Calculated properties

When eta-AuSn4 (Ccce) is calculated with PBEsol, the volume is 25 Å³/atom. Experimentally, AuSn4 (Aea2) has a volume of 24.84 Å³/atom (diffraction). We ran HSE06 on TiO2 (Fd-3m) and found that its complexity factor of the electrons in HSE06 is 1.9, its electron mass in HSE06, in the lightest direction is 1.04 mₑ, its electron mass in HSE06, in the heaviest direction is 1.04 mₑ, its least vertical distance from the electrons' band to the next, near its edge, in HSE06 is 0.00 eV, its assured complexity factor of the electrons in HSE06 is 1.9 and its assured density-of-states mass of the electrons in HSE06 is 1.62 mₑ. We ran r²SCAN on Ca2Si5N8 (Cc) (temperature: 300) and found that its lattice thermal conductivity along c at 300 K by the Boltzmann equation in r2SCAN is 7.65 W/(m K) and its ratio of the lattice thermal conductivity to the linear expansion at 300 K in r2SCAN is 2.33 MW/m. When AgScP2S6 (P-31c) is calculated with r2SCAN+rVV10, the calculated band gap is 2.1 eV. We ran r²SCAN on the (201) face of LiVO3 (Pbcn) (remark: perhaps lowered by a distortion) and found that its surface energy is 0.6 J/m2. When Co2Pt3O8 (C2/m) is calculated with r2SCAN+U, the calculated least direct gap is 1.80 eV. We ran r²SCAN on La2Hf2O7 pyrochlore and found that its density is 7.93 g/cm³, its energy above competing phases is -70 meV/atom and its cohesive energy is 7.53 eV/atom. In the lab, it shows a density of 7.84 g/cm³ (pyrochlore). When the (010) face of CdZnSb3As (P2_1/c) is calculated with r²SCAN, the surface energy is 0.4 J/m2. We ran GW (G0W0 from HSE06) on ZnGeAs2 (P-4m2) (start: HSE06) and found that its calculated band gap is 0.3 eV. Experiment gives ZnGeAs2 (I-42d) a band gap of 1.15 eV. We ran Ziman's formula (on r2SCAN's electron-phonon coupling, with PBEsol's spin-orbit correction) on Pt2MoO4 (R-3m) (spin-orbit: if heavy) and found that its rise of the phonon-limited resistivity with temperature at 300 K in r2SCAN, with any correction for spin-orbit coupling is 0.358 % per K. We ran r2SCAN+rVV10 on NaSrGe2O6 (Fm-3m) and found that its spin polarisation of the current, negative for the minority spin is -100 %, its root-mean-square Fermi velocity is 1.94 10⁵ m/s, its lowest plasma frequency of any direction is 1.79 eV, its resistivity times mean free path is 33.5 10⁻¹⁶ Ω m², its resistivity times mean free path, along the best axis is 33.5 10⁻¹⁶ Ω m² and its resistivity times mean free path, along the worst axis is 33.5 10⁻¹⁶ Ω m². When Er2HfSeS4 (Pnma) (temperature: 300) is calculated with r²SCAN, the lattice thermal conductivity along c at 300 K by the Boltzmann equation in r2SCAN is 3.53 W/(m K). We ran perturbation theory (r2SCAN) on Ba2ZnTeO6 (Fm-3m) (temperature: 300, bands: hse06, carriers: electrons, doping: 19) and found that its electronic permittivity, as AMSET was given it is 4.3. When RaCu2O4 (Cmmm) is calculated with r2SCAN+U, the volume is 17 Å³/atom. When Hf3B2N2 (R-3m) (spin-orbit: if heavy) is calculated with the Boltzmann equation for a metal (on r2SCAN's electron-phonon coupling, with PBEsol's spin-orbit correction), the phonon-limited resistivity at 300 K is 16.57 μΩ cm, the phonon-limited resistivity at 300 K along the best direction in r2SCAN, with any correction for spin-orbit coupling is 13.67 μΩ cm, the ratio of the highest to the lowest resistivity by direction in r2SCAN, with any correction for spin-orbit coupling is 2.10, the mean free path of electrons at 300 K in r2SCAN, with any correction for spin-orbit coupling is 9.9 nm, the Drude lifetime of the electrons at 300 K in r2SCAN, with any correction for spin-orbit coupling is 10.6 fs and the resistivity at 300 K of a square wire 8 nm wide in r2SCAN, with any correction for spin-orbit coupling is 29.1 μΩ cm. We ran r2SCAN+rVV10 on PbBi3 (R-3m) and found that its spin polarisation of the current, negative for the minority spin is 0.00 %, its root-mean-square Fermi velocity is 15.04 10⁵ m/s, its lowest plasma frequency of any direction is 10.05 eV, its resistivity times mean free path is 7.5 10⁻¹⁶ Ω m², its resistivity times mean free path, along the best axis is 7.4 10⁻¹⁶ Ω m² and its resistivity times mean free path, along the worst axis is 7.5 10⁻¹⁶ Ω m². We ran r²SCAN on Fe4CoGa (P4/mmm) and found that its energy of formation is -0.1 eV/atom. When Föppl-structure Li2O2 is calculated with r²SCAN, the shear modulus is 57 GPa and the Young's modulus is 139 GPa. We ran r2SCAN+U on Na2NiTiO4 (C2/c) and found that its volume is 10 Å³/atom. We ran Meep, on r2SCAN+U with the gap of HSE06 on CuCoO2 delafossite and found that its wire-grid extinction ratio at 248 nm is 49.3 dB and its wire-grid transmittance at 248 nm is 40 %. We ran r²SCAN on ZrNb4 (I4/m) and found that its energy of formation is 0.0 eV/atom. We ran r²SCAN on ordered Mg0.75Zn0.25O (Pm-3m) and found that its density is 4.46 g/cm³, its energy above competing phases is 22 meV/atom and its cohesive energy is 4.86 eV/atom. When HgGe5Si2SbAs (Imm2) is calculated with HSEsol, the volume is 24 Å³/atom. We ran r²SCAN on HoScB4 (P6/mmm) (remark: 4f moments left out) and found that its net moment is 0.0 μB/atom.